According to PBE, rutile magnesium difluoride has a computed band gap of 6.8 eV. Measurements on it find an optical gap of 11.8 eV (single crystal, approximate one-photon absorption edge).
At the revTPSS level, alpha-trimagnesium diantimonide (pressurized to 2 GPa) shows a computed band gap of 0.2 eV. Measurements on Mg3Sb2 (P-3m1) at ambient pressure find a band gap of 0.8 eV.
At the HSE06 level, rutile-type zinc(II) fluoride (pressurized to 4 GPa) shows a computed band gap of 6.1 eV. Experiment gives ZnF2 (P42/mnm) at ambient pressure a band gap of 7.0 eV.
At the PBEsol level, rock-salt potassium hydride shows a computed band gap of 3.2 eV.
At the revPBE level, MgTe2 (magnesium ditelluride) (Pa-3, no. 205) (keeping the RuTe2 lattice) shows a computed band gap of 0.1 eV.
According to mBJ, ZrSiC2 (R3m, no. 160) (+0.75% strain applied along the [0001] axis) has a computed band gap of 1.5 eV.
At the PBE0 level, ordered Si0.5Ge0.25Sn0.25 (Pmm2, no. 25) (under biaxial strain of +2.25% in the (001) plane, other dimensions fixed) (remark: doubtful: the step to a band edge, which was taken from another method's bands, may not hold here) shows a computed band gap of 1.2 eV.
According to GW (G0W0 from PBE), CaTa2O6 (calcium metatantalate) (P-31m, no. 162) has a computed band gap of 6.0 eV. Measurements on CaTa2O6 (phase not stated) find a band gap of 4.0 eV.
According to PBEsol, WC-type molybdenum monophosphide (under biaxial strain of +4.5% in the (10-10) plane, other dimensions fixed) has a computed band gap of 0.0 eV. In experiments on unstrained MoP (P-6m2), the band gap is 0 eV (a metal, no gap).
According to GW (G0W0 from PBEsol), cubic perovskite cesium calcium tribromide has a computed band gap of 6.7 eV.
At the PBE level, ordered Ga0.5Al0.5N (R-3m, no. 166) shows a computed band gap of 2.4 eV.
According to PBE, c-boron monophosphide (pressurized to 5 GPa) has a computed band gap of 1.2 eV. In the lab, BP (F-43m) at ambient pressure shows a band gap of 2.0 eV (300 K).
At the PBEsol0 level, AlBAs2 (P-4m2, no. 115) shows a computed band gap of 1.9 eV.
At the B3LYP level, hexagonal Li3P (P63/mmc) shows a computed band gap of 2.1 eV.
At the GW (G0W0 from PBE) level, α-elemental boron (R-3m, no. 166) (biaxial ε∥ = -3%, (0001) plane) shows a computed band gap of 1.3 eV. As measured, unstrained B (phase not stated) has a band gap of 1.6 eV (298 K, indirect).
At the GW (G0W0 from PBE) level, CuNa2KO2 (I4mm, no. 107) (pressurized to 12 GPa) shows a computed band gap of 3.7 eV.
According to WC, TlBiS2 (thallium bismuth disulfide) (R-3m, no. 166) has a computed band gap of 0.2 eV. When it is measured, the band gap is 0.4 eV.
According to PBEsol, SiS2 (silicon(IV) sulfide) (P3221, no. 154) has a computed band gap of 2.2 eV.
According to PBE0@PBE, defect chalcopyrite cadmium aluminum selenide (I-4, no. 82) has a computed band gap of 3.7 eV. Experimentally, it has a band gap of 2.95 eV (single crystal, 295 K, transmittance and reflectance).
According to B3LYP, cubic trilithium antimonide has a computed band gap of 1.8 eV. In experiments on Li3Sb (Fm-3m), the band gap is 1.25 eV (β).
According to GW (G0W0 from PBE), B1 zinc monoxide has a computed band gap of 2.3 eV. When ZnO (hexagonal, P63mc) is measured, the band gap is 3.35 eV.
At the GW (G0W0 from LDA) level, rock-salt RbCl (Fm-3m) shows a computed band gap of 7.8 eV. In experiments on RbCl (Fm-3m), the band gap is 8.5 eV (rock salt, mostly low-temperature values).
According to r2SCANh, Nowotny–Juza lithium zinc arsenide has a computed band gap of 1.8 eV. Experiment gives it a band gap of 1.51 eV (300 K, optical absorption edge).
According to B3LYP, zinc-blende ZnS has a computed band gap of 3.6 eV. In the lab, it shows a band gap of 3.6 eV (β, 0 K).
At the r2SCAN level, TiTa2NbC4 (I-4m2) shows a computed band gap of 0.0 eV.
According to HSE06@PBE, ZnSiN2 (zinc silicon nitride) (R3m, no. 160) (biaxial ε∥ = -3%, (0001) plane) has a computed band gap of 2.2 eV.
According to GW (G0W0 from PBE), TiSiC2 (P-4m2, no. 115) (remark: doubtful: the step to a band edge, which was taken from another method's bands, may not hold here) has a computed band gap of 1.1 eV.
At the PBE0@PBE level, caesium silver antimony chloride double perovskite (Fm-3m, no. 225) shows a computed band gap of 3.0 eV.
According to PBE0, Ga3P2As (P3m1, no. 156) (keeping the In3P2As lattice) has a computed band gap of 0.5 eV.
According to r2SCAN, NbHfCN (P3m1, no. 156) has a computed band gap of 0.0 eV.
At the BLYP level, Pt2Mo (Immm, no. 71) shows a computed band gap of 0.0 eV.
According to PBE0@PBE, YSeH (P-6m2, no. 187) (uniaxial [11-20] strain of +2.4%, laterally clamped) has a computed band gap of 2.8 eV.